Compound & Space group & Method & Volume by the RPA [Å³ per atom] & experiment \\
\hline
Pd₃H₂ & Immm, #71 & the RPA on the volume (on r2SCAN's orbitals) & 9.85 & - \\
BeSi₂O₅ & Ccc2, #37 & the RPA on the volume (on r2SCAN's orbitals) & 11.57 & - \\
KAl2TaO6 & C2/m & the RPA on the volume (on r2SCAN's orbitals) & 10.91 & - \\
α-B₂O₃ & - & the RPA on the volume (on r2SCAN's orbitals) & 9.06 & volume 9.05 Å³/atom (diffraction) \\
Sr3Ni2H9 & P-3m1 & the RPA on the volume (on r2SCAN's orbitals) & 10.66 & - \\
Li₂B₂Se₅ & C2/c, #15 & the RPA on the volume (on r2SCAN's orbitals) & 18.28 & volume 18.25 Å³/atom (diffraction) \\
CoO(OH) & R3m & the RPA on the volume (on r2SCAN's orbitals) & 7.91 & CoO(OH) (P63/mmc): volume 7.77 Å³/atom (diffraction) \\
NaFeO₃ & C2/m, #12 & the RPA on the volume (on r2SCAN's orbitals) & 11.27 & - \\